Calculated properties

When LiSn2 in P4/mmm, tetragonal (compare: mixture) is calculated with DFT-LDA, the volume in LDA is 21.65 Å³ per atom and the formation energy in LDA is -0.261 eV per atom.
When SrCu2Si2 in I4/mmm, tetragonal (compare: mixture) is calculated with DFT-LDA, the volume in LDA is 16.31 Å³ per atom and the formation energy in LDA is -0.423 eV per atom. When it is measured, the volume is 17.64 Å³/atom (diffraction).
We ran DFT-LDA on Bi2SnTe2 in P-3m1, trigonal (compare: elements) and found that its volume in LDA is 31.95 Å³ per atom and its formation energy in LDA is -0.182 eV per atom.
We ran DFT-LDA on Y5PdTe4 in R-3m, rhombohedral (compare: mixture) and found that its volume in LDA is 26.63 Å³ per atom and its formation energy in LDA is -1.292 eV per atom.
When TcAs in Pnma (compare: mixture) is calculated with DFT-LDA, the volume in LDA is 14.71 Å³ per atom and the formation energy in LDA is -0.244 eV per atom.
When C49 titanium digermanide (compare: mixture) is calculated with DFT-LDA, the volume in LDA is 15.26 Å³ per atom and the formation energy in LDA is -0.514 eV per atom. Experiment gives TiGe2 (Fddd) a volume of 15.97 Å³/atom (diffraction).
When NdNiAs in P6_3/mmc, hexagonal (compare: mixture) is calculated with DFT-LDA (remark: 4f levels left out), the volume in LDA is 18.51 Å³ per atom and the formation energy in LDA is -1.084 eV per atom.
When ZrGa2 in Cmmm (compare: structure) is calculated with DFT-LDA, the volume in LDA is 16.83 Å³ per atom and the formation energy in LDA is -0.634 eV per atom. Experiment gives it a volume of 17.69 Å³/atom (diffraction).
We ran DFT-LDA on PbSnTe4 in P3m1, trigonal (compare: mixture) and found that its volume in LDA is 30.47 Å³ per atom and its formation energy in LDA is -0.108 eV per atom.
When LiCo2Ge in Fm-3m, cubic (compare: mixture) is calculated with DFT-LDA, the volume in LDA is 10.18 Å³ per atom and the formation energy in LDA is -0.316 eV per atom. In experiments on it, the volume is 11.41 Å³/atom (diffraction).
When SrPtGe in Pnma (compare: structure) is calculated with DFT-LDA, the volume in LDA is 20.37 Å³ per atom and the formation energy in LDA is -0.855 eV per atom.
When TlSe-type In0.5Ga0.5Te (compare: elements) is calculated with DFT-LDA, the volume in LDA is 27.48 Å³ per atom and the formation energy in LDA is -0.254 eV per atom.
When LaZn2In2 in I4/mmm, tetragonal (compare: elements) is calculated with DFT-LDA, the volume in LDA is 21.09 Å³ per atom and the formation energy in LDA is -0.454 eV per atom.
When YGeI in P-3m1, trigonal (compare: mixture) is calculated with DFT-LDA, the volume in LDA is 27.57 Å³ per atom and the formation energy in LDA is -1.048 eV per atom.
We ran DFT-LDA on SrAg4As2 in R-3m, rhombohedral (compare: mixture) and found that its volume in LDA is 19.33 Å³ per atom and its formation energy in LDA is -0.333 eV per atom.
We ran DFT-LDA on MgP2O6 (magnesium metaphosphate) in C2, monoclinic (compare: structure) and found that its volume in LDA is 12.85 Å³ per atom and its formation energy in LDA is -2.664 eV per atom.
When SrGeS2 in P2_1/m, monoclinic (compare: mixture) is calculated with DFT-LDA, the volume in LDA is 27.63 Å³ per atom and the formation energy in LDA is -1.242 eV per atom.
When ScCrC2 in P6_3/mmc, hexagonal (compare: elements) is calculated with DFT-LDA, the volume in LDA is 9.79 Å³ per atom, the formation energy in LDA is -0.475 eV per atom and the largest moment on an atom in LDA is 0.00 μB.
When LiF (lithium fluoride) in P4_2/mnm, tetragonal (compare: structure) is calculated with DFT-LDA, the volume in LDA is 9.68 Å³ per atom and the formation energy in LDA is -3.120 eV per atom. In experiments on LiF (Fm-3m), the volume is 8.17 Å³/atom (diffraction) and the formation enthalpy is -3.197 eV/atom (single crystal, 298.15 K).